First-principles data

GW (G0W0 from PBE) run on cubic HfO2 (space group Fm-3m) finished: computed band gap = 5.40 eV [experiment: HfO2 (phase not stated): band gap = 5.5 eV (bulk)]
DFT-PBEsol run on Zr4C3N (space group Pm-3m) finished: lattice constant a = 4.641 Å, density = 6.894 g/cm³, mean distance to the nearest neighbour = 2.320 Å
rSCAN run on gamma-P3N5 (remark: doubtful) finished: hole mass (harmonic mean over directions) = 1.014 m_e
DFT-PBEsol run on sodium manganese oxide NaMnO2 (space group P-1), under biaxial strain of -1% in the (001) plane finished: volume = 10.5 Å³/atom [experiment: unstrained NaMnO2 (C2/m): volume = 10.70 Å³/atom (diffraction)]
PBEsol+D3 run on cadmium zinc telluride CdZnTe2 (space group P3m1) finished: lowest optical phonon at the zone centre (negative if imaginary) = 29.03 cm⁻¹
PBE+D3(BJ) run on Al2SbBi (space group P4mm) finished: formation energy = 0.09 eV/atom
PET-MAD-S 1.6 (machine-learned potential) run on Pb2SSe (space group R-3m), under biaxial strain of +4.5% in the (0001) plane finished: lowest optical phonon at the zone centre (negative if imaginary) = -41.23 cm⁻¹
DFT-PBEsol run on HfSnSiO6 (space group P2), under biaxial strain of +1% in the (001) plane finished: volume = 20.1 Å³/atom
DFT-HSE06 run on 3R-MoS2 finished: computed smallest direct gap = 2.205 eV
DFT-PBEsol run on TiNbCSi (space group R3m) finished: density of states within about 0.2 eV of the Fermi level = 0.614 states/eV per atom, mean Fermi velocity = 4.072 10⁵ m/s
PBEsol+U run on copper sulfide Cu2S (space group Cmcm) finished: shear modulus (Hill average) = 20.77 GPa, Young's modulus (Hill average) = 55.05 GPa, Poisson's ratio (Hill average) = 0.326, longitudinal speed of sound in a polycrystal = 3.818 km/s, transverse speed of sound in a polycrystal = 1.942 km/s
DFT-PBE run on Ga3Al2N2As3 (space group R3m) finished: density of states within about 0.2 eV of the Fermi level = 0.068 states/eV per atom
PET-OMat-S (machine-learned potential) run on intermetallic MoLi7 (space group Fm-3m) finished: volume = 18.0 Å³/atom
PET-OMat-S (machine-learned potential) run on cobalt ruthenium oxide CoRu2O4 (space group Fd-3m) finished: bulk modulus = 169 GPa
vdW-DF-cx run on AlKNCl (space group R3m) (remark: without LO-TO splitting) finished: highest zone-center phonon = 933 cm-1
PET-OMat-S (machine-learned potential) run on Al4GeSiS10 (space group Pmn2_1), +1.6% (001) biaxial strain, out-of-plane dimension fixed finished: energy relative to the unstrained cell = 4.298 meV/atom, mean in-plane stress, positive in tension = 1.910 GPa